DFT results

formula	symmetry	system	functional	result	measured
BeP$_2$O$_4$F$_4$	I4$_1$22, #98	-	r²SCAN+rVV10	magnetization M 0.00 μ_B/atom	-
Ba$_3$Pb$_5$	Cmcm, #63	-	GGA-PBE	E$_f$ -0.52 eV atom⁻¹	-
Cs$_2$NiO$_3$	C2/m, #12	-	r²SCAN+U	crystallographic density D$_x$ 4.56 g/cm3; E$_{compound}$ − E$_{competing}$ phases 111 meV atom⁻¹	-
GdScTa2B6	Amm2	-	r²SCAN	crystallographic density D$_x$ 9.29 g/cm3; cohesive energy per atom 6.82 eV atom⁻¹; DOS at E$_F$ 0.25 per eV per atom	-
HgHCl	P4/nmm, #129	-	r²SCAN+D4	E$_f$ -0.37 eV atom⁻¹	-
Cs$_4$EuSi$_2$Te$_6$	C2, #5	-	GGA-PBE	E$_f$ -0.88 eV atom⁻¹	-
aluminium oxychloride (AlOCl)	Pmmn, #59	-	HSE	calculated E$_g$^dir 7.61 eV	-
Cs$_2$PbMnCl$_6$	Fm$\bar{3}$m, #225	-	r²SCAN	average volume per atom 31.0 Å³/atom	-
stannous bromide (SnBr$_2$)	Pmn2$_1$, #31	-	r²SCAN+rVV10	average volume per atom 33.8 Å³/atom	-
GdPtAu	Pnma, #62	-	r²SCAN	crystallographic density D$_x$ 14.45 g/cm3; E$_{compound}$ − E$_{competing}$ phases 105 meV atom⁻¹; cohesive energy per atom 5.28 eV atom⁻¹; DOS at E$_F$ 0.38 per eV per atom	-
Ba$_3$Er$_4$O$_9$	R32, #155	-	r²SCAN	average volume per atom 16.6 Å³/atom	Ba3Er4O9 (R3): volume 16.76 Å³/atom (diffraction)
K$_2$NiC$_2$	P$\bar{3}$m1, #164	-	r²SCAN	E$_f$ 0.06 eV atom⁻¹	-
PdGeS	Cc, #9	-	r²SCAN+rVV10	K$_0$ 93 GPa	-
GdIrSi	Pnma, #62	-	GGA-PBE	magnetization M 0.00 μ_B/atom	-
Sr2CrRuO6 (strontium chromium ruthenium oxide)	P4/mmm	-	r²SCAN	E$_f$ -2.36 eV atom⁻¹	-
Ra$_2$ScNbO$_6$	I4/mmm, #139	-	HSE	calculated E$_g$^dir 4.20 eV	-
bismuth trichloride (BiCl$_3$)	P2$_1$/c, #14	-	r²SCAN+D4	crystallographic density D$_x$ 4.98 g/cm3; E$_{compound}$ − E$_{competing}$ phases -264 meV atom⁻¹	BiCl3 (Pna21): density 4.75 g/cm³ (given as specific gravity)
MgTi2Ag2	I4/mmm	-	r²SCAN	K$_0$ 96 GPa	-
thorium nitride iodide (ThNI)	P4/nmm, #129	-	r²SCAN+rVV10	average volume per atom 26.1 Å³/atom	-
NdTcB$_2$O$_8$	P$\bar{1}$, #2	spin polarization neglected	r²SCAN+rVV10	E$_f$ -2.46 eV atom⁻¹	-
P$_{14}$Se$_6$	P1, #1	-	r²SCAN+D4	lattice energy (E$_{latt}$) 212.2 kJ mol⁻¹	-
PdIn$_2$I$_8$	C2/m, #12	-	rev-vdW-DF2	E$_f$ -0.36 eV atom⁻¹	-
BaGeS$_3$	P2$_1$/c, #14	-	r²SCAN+rVV10	E$_f$ -1.32 eV atom⁻¹	-
thulium(III) telluride (Tm$_2$Te$_3$)	Fddd, #70	-	r²SCAN+rVV10	average volume per atom 33.0 Å³/atom	-
KPt$_2$Se$_3$	R$\bar{3}$m, #166	-	r²SCAN	magnetization M 0.00 μ_B/atom	-
Ac$_2$NiO$_4$	Immm, #71	-	r²SCAN+U+rVV10	maximum on-site magnetic moment 1.61 Bohr magnetons; saturation magnetization 0.00 T; FM stabilisation energy against the most favourable competing order -108 meV per magnetic atom	-
Cl$_4$O$_3$	P$\bar{1}$, #2	-	r²SCAN+D4	average volume per atom 21.3 Å³/atom	-
lithium iron(III) oxide (LiFeO$_2$)	C2/c, #15	-	r²SCAN	maximum on-site magnetic moment 3.86 Bohr magnetons; saturation magnetization 0.00 T; FM stabilisation energy against the most favourable competing order -122 meV per magnetic atom	LiFeO2 (tetragonal, I41/amd): ordered moment 4.5 μB (for Fe, 77 K)
Mn$_3$Ni$_5$Be$_8$	I4/mmm, #139	-	r²SCAN+rVV10	maximum on-site magnetic moment 3.34 Bohr magnetons; saturation magnetization 0.00 T; magnitude of the spin polarisation of the Fermi-level density of states 0.0 %; FM stabilisation energy against the most favourable competing order -40 meV per magnetic atom	-
silver(I,III) oxide (AgO)	Pm$\bar{3}$n, #223	-	GGA-PBE	crystallographic density D$_x$ 7.62 g/cm3; E$_{compound}$ − E$_{competing}$ phases 76 meV atom⁻¹; cohesive energy per atom 2.85 eV atom⁻¹; DOS at E$_F$ 0.80 per eV per atom	AgO (P21/c): density 7.5 g/cm³ (298 K)
KAgV2O6	C2/c	-	r²SCAN+U	crystallographic density D$_x$ 3.80 g/cm3; E$_{compound}$ − E$_{competing}$ phases -8 meV atom⁻¹	-
Cs$_2$LiCr$_3$F$_{12}$	R$\bar{3}$m, #166	-	r²SCAN+U	calculated energy gap 3.07 eV	-